How well do first-principles methods describe C4H14F5N2Sc (Ibam)?

Volume: calculated: r²SCAN+rVV10 8.13 Å³/atom | experiment: 8.46 Å³/atom (93 K, diffraction)